Computed values

* DyAgCu₄ (F4̄3m, #216), -2% biaxial strain parallel to (111): GGA-PBEsol largest spin moment on one atom 4.769 μB, mean in-plane stress, positive in tension -4.268 GPa
* Co₆PdFe (Pmm2, #25): DFT-LDA net moment 1.55 μB/atom
* NbFe₆Ge₄Si₂ (P6/mmm, #191): DFT-LDA net moment 0.00 μB/atom
* YRu3AlSn (P63/mmc), +1.2% biaxial strain in the (0001) plane: r²SCAN+D3(BJ)-ATM volume 18.3 Å³/atom
* CoCuBi (F4̄3m, #216): PBEsol+DMFT largest lasting moment of a d shell in the paramagnet 1.223 μB, largest instantaneous moment of a d shell 1.694 μB, mass enhancement of the quasiparticles 3.868
* W₃GaC₂ (P6₃/mmc, #194): PET-OMat-S (machine-learned potential) energy of formation 0.12 eV/atom
* Hf3TiRu2 (Amm2): GGA-PBEsol lattice constant a 4.508 Å, lattice constant b 4.510 Å, lattice constant c 10.19 Å, density 12.59 g/cm³, mean distance to the nearest neighbour 2.734 Å
* In₂GaS (Cmcm, #63), -3% biaxial strain parallel to (010): GGA-PBEsol (remark: doubtful) energy relative to the unstrained cell 9.873 meV/atom
* RuAl₃ (P6₃/mmc, #194): DFT-LDA density of states within about 0.2 eV of the Fermi level 0.264 states/eV per atom
* Ti2HfS4Se2 (Cm): r²SCAN calculated smallest direct gap 0.444 eV
* C₁₁H₁₇NO₃ (P1, #1): DD-RSH-CAM calculated smallest direct gap 7.888 eV
* Mg₃Hg₄Se₂Te₅ (R3m, #160), uniaxial strain ∥ [0001]: -1.6%: HSE volume 32.3 Å³/atom
* NbTaGe (I4/mmm, #139): PET-OMat-S (machine-learned potential) shear modulus (Hill average) 33.00 GPa, Young's modulus (Hill average) 92.90 GPa, elastic constant C11 187.7 GPa, elastic constant C12 184.0 GPa, elastic constant C13 116.0 GPa, elastic constant C33 303.0 GPa
* VPd₂Ge (I4/mmm, #139): PET-OMat-S (machine-learned potential) (remark: not the ground state) energy of formation -0.28 eV/atom
* Ba₂MnGa₂O₆ (R3̄m, #166): GGA-PBEsol net moment 0.27 μB/atom
* NiAs-type VS (P63/mmc), at 7.5 GPa: vdW-DF3-opt1 calculated band gap 0.00 eV
* MoPt₅ (P6̄2m, #189): r²SCAN-L density of states within about 0.2 eV of the Fermi level 1.214 states/eV per atom
* Cu₂ZrSe₂Te (Imm2, #44): HSE calculated band gap 1.13 eV
* Ba₂CoOsO₆ (I4/mmm, #139), using the Sr₂CoOsO₆ cell parameters: BEEF-vdW net moment 0.42 μB/atom
* MgB2GeO6 (R-3): r²SCAN+rVV10 onset of strong absorption (10 per μm) 6.632 eV, reflectance at 589 nm 7.837 %, refractive index at 589 nm 1.778, extinction coefficient at 589 nm 0.000, refractive index at 193 nm 2.099, extinction coefficient at 193 nm 0.100
* In3Al5N7P (P3m1): r²SCAN lattice constant a 3.292 Å, lattice constant c 22.40 Å, density 4.806 g/cm³, mean distance to the nearest neighbour 1.982 Å
* InAl₂P₃ (Imm2, #44): WC calculated band gap 1.42 eV
* Zr₄RuAu (P4/mmm, #123): PET-OMat-S (machine-learned potential) elastic constant C44 56.83 GPa, Poisson's ratio (Hill average) 0.323, longitudinal speed of sound in a polycrystal 4.550 km/s, transverse speed of sound in a polycrystal 2.326 km/s, elastic Debye temperature 284.7 K
* Ca₈Co (Fm3̄m, #225), uniaxial strain ∥ [110]: -1.5%: DFT-LDA (remark: doubtful) density of states within about 0.2 eV of the Fermi level 0.807 states/eV per atom
* Cs₂NpBr₆ (Fm3̄m, #225): GGA-PBEsol largest spin moment on one atom 3.016 μB
* L12 Ni3Fe (Pm-3m), +3% biaxial strain in the (111) plane: GGA-PBEsol volume 11.1 Å³/atom; vs expt.: unstrained Ni3Fe (Pm-3m): volume = 11.14 Å³/atom (diffraction)
* RbLiCuP (P2₁/m, #11): PET-OMat-S (machine-learned potential) bulk modulus 26 GPa
* C15 NbCr₂: mBEEF volume 13.3 Å³/atom; vs expt.: volume = 14.13 Å³/atom (diffraction)
* Rh₄Zn₃As (I4/mmm, #139): optB88-vdW (remark: doubtful: it includes the strain energy of another functional's geometry) energy of formation -0.36 eV/atom
* CoAu₂In₂ (P3̄m1, #164): DFT-LDA density of states within about 0.2 eV of the Fermi level 1.262 states/eV per atom, spin polarisation near the Fermi level -75.77 %, largest spin moment on one atom 1.579 μB
* CoIn₂ (Fddd, #70): HSE12s density of states within about 0.4 eV of the Fermi level 0.448 states/eV per atom
* In₂Al₅As₆P (R3m, #160): MACE-MPA-0 (machine-learned potential) elastic constant C44 25.06 GPa, Poisson's ratio (Hill average) 0.320, Vickers hardness (empirical estimate) 4.498 GPa, longitudinal speed of sound in a polycrystal 5.258 km/s, transverse speed of sound in a polycrystal 2.703 km/s, elastic Debye temperature 309.9 K